DFT results

corundum vanadium trioxide was studied in HSE, where its total magnetic moment per atom equals 0.80 Bohr magnetons per atom.

a trigonal B3As2Sb(11-20) slab (space group P3m1, no. 156) (slab thickness = 3.5 Å) was studied in WC (remark: doubtful: it includes the strain energy of another functional's geometry), where its γ_surf equals 1.10 J m⁻².

Within HSE, a nanosheet of rhombohedral GeSb2Se2Te2 (space group R3m, no. 160) (1-layer slab) is found to have a calculated direct band gap of 0.743 eV.

Within HSE, a (110)-oriented film of SnTiS4 (roughly 8 angstroms thick, using the ordered phase's crystallographic axes, outermost sulfur atoms replaced by selenium) is found to have a calculated band gap of 1.32 eV.

Within GGA-PBE, the (110) surface of CoCuAl2 (space group Cmme) (4.2 Å film) is found to have a calculated band gap of 0.00 eV.

A neutral As monovacancy (site 1 of 2) in monoclinic Ga5P2As3 (space group Cm, no. 8) (30-atom cell, μ_i = μ_i(pure element)) was studied in GGA-PBEsol, where its defect formation enthalpy ΔH_f equals 3.26 eV.

Within GGA-PBEsol, rhombohedral PtTe (space group R-3m, no. 166) is found to have a DOS near E_F (about ±0.4 eV) of 0.453 states/eV per atom.

Within GGA-PBE, the (001) surface of HfSnO4 (space group P21/c) (5.4 Å film) is found to have a CBM depth below vacuum of 4.52 eV.

tetragonal ScBaO2F (space group P4/mmm, no. 123) was studied in r²SCAN+rVV10, where its shear modulus (VRH average) equals 82.23 GPa, its E_VRH equals 204.7 GPa, its elastic stiffness constant C11 equals 263.3 GPa, its elastic stiffness constant C12 equals 89.99 GPa, its elastic stiffness constant C13 equals 59.25 GPa and its elastic stiffness constant C33 equals 259.6 GPa.

A neutral Pb interstitial in rock-salt PbTe (space group Fm-3m) (32-atom cell) was studied in DFT-LDA, where its calculated largest energy gap near the Fermi level equals 0.397 eV and its calculated HOMO-LUMO gap equals 0.000 eV. When undoped PbTe (cubic, Fm-3m) is measured, the band gap is 0.31 eV (298 K).

a chalcopyrite cadmium germanium diphosphide(110) slab (slab thickness = 6.1 Å) was studied in HSE06@PBE, where its ionization potential (IP) equals 5.83 eV.

A neutral Cu monovacancy in rhombohedral Al7Cu (space group R-3m, no. 166) (32-atom simulation cell) was studied in GGA-PBE, where its DOS near E_F (about ±0.4 eV) equals 0.382 states/eV per atom.

Within GGA-PBE, the (010) surface of AuAlC2N4 (space group C2/m) (7.9 Å film) is found to have a CBM depth below vacuum of 3.34 eV.

Within GGA-PBEsol, neutral interstitial O in rhombohedral TiZrMn2O6 (space group R3, no. 146) (40-atom simulation cell) is found to have a total spin magnetic moment of the cell of 0.000 μ_B and a maximum local spin moment of 3.797 μ_B.

Within rSCAN, a Bi substitutional on Sn (site 2 of 3) in rhombohedral Sn3Si7 (space group R3m, no. 160) (1 of 12 replaced) (remark: doubtful: it includes the strain energy of another functional's geometry) is found to have a substitution energy E_sub of 1.20 eV.

Within GGA-PBE, monoclinic AlScInYN4 (space group P2/m, no. 10) (remark: doubtful) is found to have an electron band mass of 0.50 m_0.

Within r²SCAN+rVV10, a sheet of alpha-GeSe (space group Pnma) (1 layer) is found to have an ionization potential (IP) of 4.60 eV. In the lab, GeSe (orthorhombic (GeS-type, Pnma)) shows an ionisation energy of 5.47 eV (photoemission).

Sr2HfTiO6 (space group I4/m) was studied in PBE+U (remark: doubtful), where its directionally averaged hole effective mass (harmonic mean) equals 1.825 m_0.

A neutral Si vacancy in SrAg2Si2 (space group I4/mmm) (25-atom cell, from the pure elements) was studied in MACE-MPA-0 (machine-learned potential), where its defect formation enthalpy ΔH_f equals 1.23 eV.

Within GGA-PBE, rhombohedral Al3PdHf2 (space group R-3m, no. 166) is found to have a unit-cell parameter a of 5.320 Å and a lattice parameter c of 12.61 Å.

Within PBE+D3(BJ), Al2B2P3N (space group Imm2) is found to have a DOS near E_F (about ±0.4 eV) of 0.079 states/eV per atom.

Within revPBE, a trigonal GaCaGeH(11-20) slab (space group P3m1, no. 156) (slab thickness = 4.2 Å) is found to have an ionization potential (IP) of 3.94 eV.

Within r²SCAN+SOC, a tetragonal ThSbTe(100) slab (space group P4/nmm, no. 129) (slab thickness = 8.8 Å) is found to have an ionization potential (IP) of 4.39 eV.

Within GGA-PBE, a rhombohedral NbZr3C4(11-20) slab (space group R-3m, no. 166) (slab thickness = 4.9 Å) is found to have a mean nearest-neighbor separation of 2.229 Å, a slab thickness between the outermost nuclei of 3.232 Å and a shortest nearest-neighbor distance of 2.151 Å.

a rhombohedral Al5P2As3(11-20) slab (space group R3m, no. 160) (slab thickness = 4.0 Å) was studied in AM05, where its calculated direct band gap equals 2.171 eV.

A neutral Cd monovacancy (site 2 of 2) in monoclinic Cd2SeSO8 (space group Pm, no. 6) (24-atom simulation cell) was studied in revPBE+D3(BJ), where its total spin magnetic moment of the cell equals 1.999 μ_B and its maximum local spin moment equals 0.379 μ_B.

Within GGA-PBEsol, a neutral Ga-on-Al antisite defect in tetragonal GaAlP2 (space group P-4m2, no. 115) (32-atom cell, μ_i = μ_i(pure element)) is found to have a defect formation enthalpy ΔH_f of 0.39 eV.

orthorhombic Al2Mg (space group Cmcm, no. 63) was studied in r²SCAN, where its DOS near E_F (about ±0.4 eV) equals 0.402 states/eV per atom.

Within rev-vdW-DF2, a rhombohedral carborundum(11-20) slab (space group R-3m, no. 166) (slab thickness = 10.8 Å) is found to have a calculated band gap of 0.00 eV. When bulk SiC (hexagonal, P63mc) is measured, the band gap is 3.26 eV.

D019 Co3Mo was studied in RPBE, where its total magnetic moment per atom equals 0.24 Bohr magnetons per atom.

BiSbMnFeO6 (space group R3) was studied in GGA-PBEsol (remark: doubtful), where its DOS near E_F (about ±0.4 eV) equals 0.351 states/eV per atom and its degree of spin polarisation around E_F equals -91.21 %.

A neutral Se vacancy in a sheet of GeSb2SeTe3 (28-atom cell, from the pure elements) was studied in GGA-PBEsol (remark: doubtful: it includes the strain energy of another functional's geometry), where its defect formation enthalpy ΔH_f equals 1.76 eV.